{"formula": "LiBaMnBi3", "sg": "P4/nmm, No. 129", "xc": "r2SCAN+rVV10", "average volume per atom [Å³/atom]": 29.6}
{"formula": "MoTe3O9", "sg": "P31c, No. 159", "xc": "DFT-PBEsol", "average volume per atom [Å³/atom]": 13.8}
{"formula": "Na3ScF6", "sg": "Ia-3, No. 206", "xc": "hybrid DFT (HSE06)", "average volume per atom [Å³/atom]": 14.1, "measured": "Na3ScF6 (P21/c): volume 13.20 Å³/atom (diffraction)"}
{"formula": "Si5C2N4", "sg": "P31m", "xc": "hybrid DFT (HSE06)", "average volume per atom [Å³/atom]": 10.7}
{"formula": "Rh3PbBiS2", "sg": "R-3m", "xc": "DFT (r2SCAN)", "average volume per atom [Å³/atom]": 19.1}
{"formula": "FeNiPd2", "sg": "P4/mmm, No. 123", "xc": "DFT (r2SCAN)", "average volume per atom [Å³/atom]": 13.3}
{"formula": "Sc2NbN3", "sg": "P-3m1", "xc": "DFT (r2SCAN)", "average volume per atom [Å³/atom]": 11.0}
{"formula": "Mg2CdSb6", "sg": "I4_122, No. 98", "xc": "r2SCAN+rVV10", "average volume per atom [Å³/atom]": 30.9}
{"formula": "Al2Sn2O7", "sg": "Fd-3m, No. 227", "xc": "DFT (r2SCAN)", "average volume per atom [Å³/atom]": 10.0}
{"formula": "CaIrO3-type Fe2O3", "xc": "r2SCAN+U", "average volume per atom [Å³/atom]": 9.6, "measured": "Fe2O3 (R-3c): volume 10.04 Å³/atom (diffraction)"}
{"formula": "GeSiN2", "sg": "Pna21", "xc": "DFT (r2SCAN)", "average volume per atom [Å³/atom]": 13.7}
{"formula": "YNiZnSi2", "sg": "I-4m2", "xc": "DFT (r2SCAN)", "average volume per atom [Å³/atom]": 15.7}
{"formula": "Cs2In2TeS3", "sg": "C2/c, No. 15", "xc": "r2SCAN+rVV10", "average volume per atom [Å³/atom]": 34.7}
{"formula": "CdTi3O7", "sg": "Cc, No. 9", "xc": "hybrid DFT (HSE06)", "average volume per atom [Å³/atom]": 11.0}
{"formula": "Mg2Pd3O8", "sg": "C2/m, No. 12", "xc": "r2SCAN+rVV10", "average volume per atom [Å³/atom]": 11.2}
{"formula": "ZnSnO2", "sg": "Pnnm, No. 58", "xc": "r2SCAN+rVV10", "average volume per atom [Å³/atom]": 15.5}
{"formula": "Na2Zn15Al2", "sg": "R-3m, No. 166", "xc": "DFT-PBEsol", "average volume per atom [Å³/atom]": 15.7}
{"formula": "Mg2Ti3Rh2AuIn3", "sg": "I-4m2, No. 119", "xc": "DFT (r2SCAN)", "average volume per atom [Å³/atom]": 17.8}
{"formula": "Th3PoO8", "sg": "R-3m", "xc": "hybrid DFT (HSE06)", "average volume per atom [Å³/atom]": 14.2}
{"formula": "MgTa2S4", "sg": "Pnnm, No. 58", "xc": "hybrid DFT (HSE06)", "average volume per atom [Å³/atom]": 17.8}
{"formula": "SrPtH4", "sg": "Immm, No. 71", "xc": "r2SCAN+rVV10", "average volume per atom [Å³/atom]": 12.1}
{"formula": "Sr3PbMg2Mo2O12", "sg": "P4_2/n, No. 86", "xc": "DFT-PBEsol", "average volume per atom [Å³/atom]": 12.2}
{"formula": "TaIrSn", "sg": "F-43m, No. 216", "xc": "hybrid DFT (HSE06)", "average volume per atom [Å³/atom]": 19.6}
{"formula": "LuMgF5", "sg": "P21/c", "xc": "DFT (r2SCAN)", "average volume per atom [Å³/atom]": 12.5}